First-principles data

We ran DFT-PBEsol on Fe2Ni5 (space group R-3m) (+0.75% biaxial strain in the (11-20) plane) and found that its lattice constant c is 42.85 Å, its density is 8.981 g/cm³, its mean distance to the nearest neighbour is 2.445 Å, its shortest distance from Fe to its first shell of neighbours is 2.445 Å, its longest distance from Fe to its first shell of neighbours is 2.594 Å and its strain normal to the (11-20) plane is -0.558 %.
We ran DFT-PBEsol on PbSb2O6-type CaSb2O6 (space group P-31m) and found that its hole mass (harmonic mean over directions) is 3.255 m_e.
We ran PET-MAD-S 1.6 (machine-learned potential) on NbTaO5 (space group No. 26) ((010) biaxial strain, ε = +1.2%) and found that its energy relative to the unstrained cell is 1.320 meV/atom and its mean in-plane stress, positive in tension is 1.346 GPa.
We ran MACE-MPA-0 (machine-learned potential) on MoWN2 (space group No. 9) (remark: doubtful; without LO-TO splitting) and found that its highest zone-center phonon frequency is 660 cm⁻¹.
When Sc3AlO6 (space group No. 146) (uniaxial [0001] strain of -1.5%) is calculated with PET-MAD-S 1.6 (machine-learned potential), the volume is 11 Å³ per atom.
When TiZrPb2O6 (space group No. 14) is calculated with DFT-PBEsol (remark: doubtful), the mean electron effective mass is 0.73 electron masses.
When Al4PAs3 (space group No. 121) is calculated with GFN1-xTB (tight binding), the elastic constant C44 is 41.78 GPa, the Poisson's ratio (Hill average) is 0.305, the Vickers hardness (empirical estimate) is 4.637 GPa, the longitudinal speed of sound in a polycrystal is 5.587 km/s, the transverse speed of sound in a polycrystal is 2.961 km/s and the elastic Debye temperature is 354.0 K.
We ran DFT-PBEsol on cubic AgRb2SbCl6 ((111) biaxial strain, ε = +2.4%) and found that its mean electron effective mass is 0.35 electron masses.
We ran rigid-ion Morse (force field) on Sc2Ge2O7 (space group No. 227) ((111) biaxial strain, ε = +0.8%) and found that its volume is 10 Å³ per atom.
We ran WC on Hf3Co3GeSi2 (space group P-6) and found that its calculated band gap is 0.0 eV.
We ran optB88-vdW on Cd4SSeTe2 (space group No. 6) and found that its volume is 32 Å³ per atom.
Measurements on BiSe (P-3m1) find a formation enthalpy of -44 kJ/mol (298.15 K, solution calorimetry). We ran PBE+D3(BJ) on BiSe (space group No. 14) and found that its formation energy is -0.2 eV per atom.
We ran DFT-HSE06 on Al2CTe (space group No. 160) ([1-100], [0001] shear strain component = +1.5%) and found that its calculated smallest direct gap is 1.090 eV.
Experiment gives unstrained BAs (zinc blende, F-43m) a smallest direct gap of 4.12 eV (300 K, spectroscopic ellipsometry). We ran RPBE on cubic BAs (space group F-43m) (-2.4% biaxial strain in the (001) plane) and found that its calculated smallest direct gap is 3.167 eV.
We ran PBE+D3(BJ) on MoSnSSe3 (space group No. 156) and found that its density is 6.241 g/cm³, its mean distance to the nearest neighbour is 2.595 Å, its lattice constant a is 3.479 Å, its lattice constant c is 12.28 Å and its mean distance from the Sn site to its 6 nearest neighbours is 2.636 Å.
In the lab, Sn (I41/amd) shows a volume of 27.05 Å³/atom (diffraction). We ran DFT-r2SCAN on white tin (Sn) and found that its volume is 28 Å³ per atom.
We ran DFT-PBE on AlB2-type LuB2 and found that its lowest optical phonon at the zone centre (negative if imaginary) is 358.8 cm⁻¹.
When Ga5N4As (space group I-4m2) is calculated with AM05, the volume is 13 Å³ per atom.
When NiAg2GeO4 (space group No. 25) (+2% (001) biaxial strain, out-of-plane dimension fixed) is calculated with vdW-DF2, the net magnetic moment is 0.1 μB per atom.
We ran CHGNet 0.3.0 (machine-learned potential) on a sheet of GeSb2SeTe3 (+1% uniaxial strain along the shortest lattice vector, other dimensions fixed) and found that its energy relative to the unstrained cell is 0.125 meV/atom and its uniaxial stress, positive in tension is 0.174 N/m.
When Li6SiWTe8 (space group P-42m) is calculated with PET-OMAD-S (machine-learned potential), the volume is 35 Å³ per atom.
We ran MACE-MPA-0 (machine-learned potential) on InAuO2 (space group No. 166) and found that its lowest optical phonon at the zone centre (negative if imaginary) is 84.87 cm⁻¹.
When HfMoCO (space group P3m1) is calculated with DFT (LDA), the volume is 11 Å³ per atom.
We ran PET-OMat-S (machine-learned potential) on PdNiLi4As4 (space group No. 12) and found that its shear modulus (Hill average) is 21.18 GPa, its Young's modulus (Hill average) is 55.23 GPa, its Poisson's ratio (Hill average) is 0.304, its longitudinal speed of sound in a polycrystal is 4.030 km/s, its transverse speed of sound in a polycrystal is 2.140 km/s and its elastic Debye temperature is 273.3 K.